First-principles data

[DFT-LDA] CsCl-type HgLi: heat of formation = -0.47 eV per atom [lab value: formation enthalpy = -87 kJ/mol (291 K, thermochemical data quoted from Bichowsky and Rossini)]
[DFT (PBEsol)] Li2NaP (Fm-3m, cubic): heat of formation = -0.56 eV per atom
[MACE-MPA-0 (machine-learned potential)] MoW7 (Im-3m): heat of formation = 0.00 eV per atom
[SCAN] CoRuSi2 (P4/mmm, tetragonal): heat of formation = -0.54 eV per atom